Computed values

Within DFT-PBE, TiRuIr2O8 [#35] (-0.8% [010] uniaxial strain) is found to have a density of states within about 0.4 eV of the Fermi level of 0.495 states/eV per atom, an energy relative to the unstrained cell of 0.893 meV/atom and a uniaxial stress, positive in tension of -3.054 GPa. Experimentally, unstrained Cr2SiO4 (Fddd) has a volume of 10.89 Å³/atom (diffraction). Within DFT-PBE, Cr2SiO4 [#70] (-3% [001] uniaxial strain) is found to have a volume of 11.4 Å³ per atom.